Computed values

1. barium lanthanum niobium oxide (Ba₂LaNbO₆) (space group No. 12), +2% biaxial strain in the (001) plane: HSE06@PBE calculated bandgap 5.0 eV
2. intermetallic AuCu₂ (space group No. 164), -3% uniaxial strain along [0001]: DFT (LDA) calculated bandgap 0.0 eV
3. Mg2CdZnO4 (space group P4/mmm): DFT-r2SCAN (remark: doubtful: it includes the strain energy of another functional's geometry) enthalpy of formation -2.1 eV atom⁻¹
4. intermetallic PtFe (space group No. 221): DFT-r2SCAN (remark: not the ground state) magnetic moment 1.8 μB per atom [experiment: PtFe (L1_0, P4/mmm): saturation moment per atom = 1.7 μB (approximate value, magnetometry)]
5. hafnium titanium chloride (HfTiCl₈) (space group No. 3): GW (G0W0@PBE) calculated lowest direct band-gap energy E_dir 5.033 eV
6. CuNbO3 (space group R-3c): DFT-HSE06 calculated bandgap 1.4 eV [experiment: CuNbO3 (C2/m): band gap = 2.0 eV (approximate value)]
7. indium lithium oxide (InLiO) (space group No. 123), at 7.5 GPa: DFT-PBEsol frequency of the lowest Γ-point optical mode (negative values denote imaginary frequencies) 74.61 cm⁻¹
8. In₂AsSb (space group No. 115): DFT-r2SCAN enthalpy of formation -0.3 eV atom⁻¹
9. strontium nickel bismuth oxide (Sr₅Ni₂BiO₁₀) (space group No. 139): PBE+U cell parameter a 5.345 Å, length of lattice vector c 18.20 Å
10. Ba2PdO3 (space group Immm), +3% biaxial strain in the (001) plane: DFT-r2SCAN mean atomic volume 18 Å^3/atom [experiment: unstrained Ba2PdO3 (Immm): volume = 17.39 Å³/atom (diffraction)]
11. barium strontium titanium oxide (Ba₂SrTi₃O₉) (space group No. 65), -2% biaxial strain in the (001) plane: rigid-ion Morse (force field) mean atomic volume 12 Å^3/atom
12. intermetallic InGaBi₂ (space group No. 160), -1.6% biaxial strain in the (0001) plane: DFT (LDA) cell parameter a 4.491 Å, length of lattice vector c 22.72 Å, D_calc 7.563 g/cm3, mean NN distance 2.744 Å, minimum first-shell distance around In 2.827 Å, first-shell In bond distance (max.) 2.872 Å